Crystal; Symmetry; Case; Method; Remark; Result; experimental value
molybdic oxide; No. 40; -; r2SCAN+rVV10; -; average volume per atom 12.4 Å^3/atom; MoO3 (Pnma): volume 12.69 Å³/atom (diffraction)
Ga3Co20B6; No. 225; -; DFT (r2SCAN); -; "ρ 8.54 g/cc; decomposition energy ΔEd (compound minus competing phases) 36 meV/atom; cohesive energy 4.96 eV atom⁻¹; N(EF) 0.97 per eV per atom"; -
AgSr2O2Cl; No. 166; -; DFT (r2SCAN); -; bulk modulus B 55 GPa; -
ZnLiRbO2; No. 12; -; hybrid DFT (HSE06); -; theoretical band-gap energy 3.87 eV; -
(001)-oriented ThNdP3Se surface; No. 10; -; DFT (r2SCAN); 4f levels left out; IP 5.41 eV; -
orthorhombic bismuth metasilicate; No. 36; -; DD-r2SCANH with spin-orbit coupling; -; theoretical band-gap energy 4.49 eV; -
thorium nitride fluoride; No. 216; -; DFT (r2SCAN); -; theoretical minimum vertical gap between the valence and conduction bands 3.98 eV; ThNF (R-3m): band gap 3.0 eV (approximate experimental value)
NaBaThF7; P21/m; -; DFT (r2SCAN); -; average volume per atom 15.2 Å^3/atom; -
BiLiO2; No. 15; -; r2SCAN+rVV10; -; "ρ 7.01 g/cc; decomposition energy ΔEd (compound minus competing phases) 66 meV/atom; cohesive energy 4.04 eV atom⁻¹"; -
Sr2LaCu4; R-3m; -; DFT (r2SCAN); -; "ρ 5.06 g/cc; decomposition energy ΔEd (compound minus competing phases) 4 meV/atom; cohesive energy 3.42 eV atom⁻¹; N(EF) 0.71 per eV per atom"; -
ErTaOs2; P4/mmm; -; DFT (r2SCAN); -; average volume per atom 17.4 Å^3/atom; -
Sn3Ti5; No. 193; -; DFT (r2SCAN); -; "ρ 6.51 g/cc; decomposition energy ΔEd (compound minus competing phases) 0 meV/atom; cohesive energy 4.54 eV atom⁻¹; N(EF) 0.67 per eV per atom"; -
(041)-oriented CdNi2La2 surface; No. 65; no spin; r2SCAN+rVV10; -; surface energy σ 1.03 J/m^2; -
In2Rh3Ge5; No. 139; -; DFT (r2SCAN); -; E_form -0.37 eV atom⁻¹; -
UCu4Al8; I4/mmm; -; DFT (r2SCAN); -; average volume per atom 15.1 Å^3/atom; -
Cd–P complex in Ga34In2N36; -; -; VASP (PBE+U); -; "Et − Ev 1.007 eV; DLTS peak temperature Tm 576 K; emitted photon energy hν 1.78 eV; radiative electron capture coefficient 0.400 10⁻¹³ cm³/s"; -
cadmium(II) iodate; No. 41; -; r2SCAN+rVV10; -; average volume per atom 14.2 Å^3/atom; Cd(IO3)2 (P212121): volume 15.86 Å³/atom (diffraction)
Ga3Zr; No. 221; -; DFT (r2SCAN); -; average volume per atom 17.1 Å^3/atom; Ga3Zr (I4/mmm): volume 17.21 Å³/atom (diffraction)
(001)-oriented Rh2SrGe2 surface; No. 139; -; DFT (r2SCAN); -; surface energy σ 0.97 J/m^2; -
ThClF3; No. 62; -; hybrid DFT (HSE06); -; theoretical band-gap energy 6.17 eV; -
WS2 with a WSe2 content of 34% and niobium doping of 10^20.7 cm⁻³, for a growth temperature of 1100 °C and an anion share of 0.5; -; -; VASP (PBEsol with hybrid band edges); -; "log10 of the hole concentration in cm⁻³ 20.70; log10 of the solid solubility limit in atoms/cm³ 20.51; chemical-potential supersaturation 0.130 eV"; -
PtSmP; No. 187; -; DFT (r2SCAN); 4f moments left out; magnetic moment per atom 0.00 μB per atom; -
LuRhBi; F-43m; (110) surface; r2SCAN+rVV10; -; work function 4.00 eV; -
(001)-oriented W3Ta5ZrLa surface; No. 129; -; DFT (r2SCAN); -; work function 2.97 eV; -